First-principles data

fcc Al, under 12 GPa; GGA-PBE; near-Fermi-level density of states (DOS, window half-width ≈ 0.2 eV): 0.359 states/eV per atom; mean carrier speed at the Fermi energy: 14.65 10⁵ m/s; directionally averaged bare plasma frequency: 12.32 eV; ρ_0λ averaged over transport directions: 5.182 10⁻¹⁶ Ω m²; vs experiment: Al (Fm-3m) at ambient pressure: plasma energy = 12.5 eV (298 K, intraband Drude strength, optical), product of resistivity and mean free path = 7.6 10⁻¹⁶ Ω m² (single crystal, by Fuchs' model, residual resistivity against thickness)
CrB-type CaSi, ε_biax = +1.6% in the (001) plane; GGA-PBEsol; near-Fermi-level density of states (DOS, window half-width ≈ 0.2 eV): 0.474 states/eV per atom; mean carrier speed at the Fermi energy: 3.738 10⁵ m/s; directionally averaged bare plasma frequency: 3.029 eV; ρ_0λ averaged over transport directions: 24.25 10⁻¹⁶ Ω m²; energy relative to the unstrained structure: 4.247 meV/atom; mean in-plane stress σ_∥ (positive = tensile): 1.804 GPa
CNTi2 (R-3m, rhombohedral); AM05; near-Fermi-level density of states (DOS, window half-width ≈ 0.2 eV): 0.325 states/eV per atom; mean carrier speed at the Fermi energy: 6.076 10⁵ m/s
Ge2TaZr (R-3m, rhombohedral); GGA-PBEsol; near-Fermi-level density of states (DOS, window half-width ≈ 0.2 eV): 0.535 states/eV per atom; mean carrier speed at the Fermi energy: 4.515 10⁵ m/s; Hill shear modulus: 60.36 GPa; polycrystalline Young's modulus (Hill): 158.4 GPa; elastic tensor component C11: 222.1 GPa; elastic tensor component C12: 78.91 GPa
CN2NbZr2 (P-3m1, trigonal); LAK; near-Fermi-level density of states (DOS, window half-width ≈ 0.2 eV): 0.301 states/eV per atom
Al5NbTiW (P4/mmm, tetragonal); r2SCAN meta-GGA; near-Fermi-level density of states (DOS, window half-width ≈ 0.2 eV): 0.441 states/eV per atom
Ag2In (R-3m, rhombohedral); revPBE (remark: doubtful); near-Fermi-level density of states (DOS, window half-width ≈ 0.2 eV): 0.325 states/eV per atom
fcc Ca, ε_biax = -1% in the (111) plane; AM05; near-Fermi-level density of states (DOS, window half-width ≈ 0.2 eV): 1.270 states/eV per atom; mean carrier speed at the Fermi energy: 3.641 10⁵ m/s; directionally averaged bare plasma frequency: 4.040 eV; intraband plasma frequency ω_p (E ∥ ab): 4.072 eV; ħω_p,c: 3.976 eV; ρ_0λ averaged over transport directions: 11.74 10⁻¹⁶ Ω m²
D022 Al3V, under 12 GPa; r2SCAN meta-GGA (remark: doubtful); near-Fermi-level density of states (DOS, window half-width ≈ 0.2 eV): 0.142 states/eV per atom
cubic H2Ti, under 4.5 GPa; r2SCAN meta-GGA; near-Fermi-level density of states (DOS, window half-width ≈ 0.2 eV): 0.539 states/eV per atom; mean carrier speed at the Fermi energy: 2.006 10⁵ m/s
W2VN3 (P-6m2), on the lattice of Nb2VN3; RPBE; near-Fermi-level density of states (DOS, window half-width ≈ 0.2 eV): 0.561 states/eV per atom
Ti2AgAl (I4/mmm); GGA-PBEsol; near-Fermi-level density of states (DOS, window half-width ≈ 0.2 eV): 1.194 states/eV per atom; mean carrier speed at the Fermi energy: 3.297 10⁵ m/s; spin polarization around the Fermi energy: -5.16 %; maximum local spin moment: 0.235 Bohr magnetons; directionally averaged bare plasma frequency: 4.921 eV; intraband plasma frequency ω_p (E ∥ ab): 5.306 eV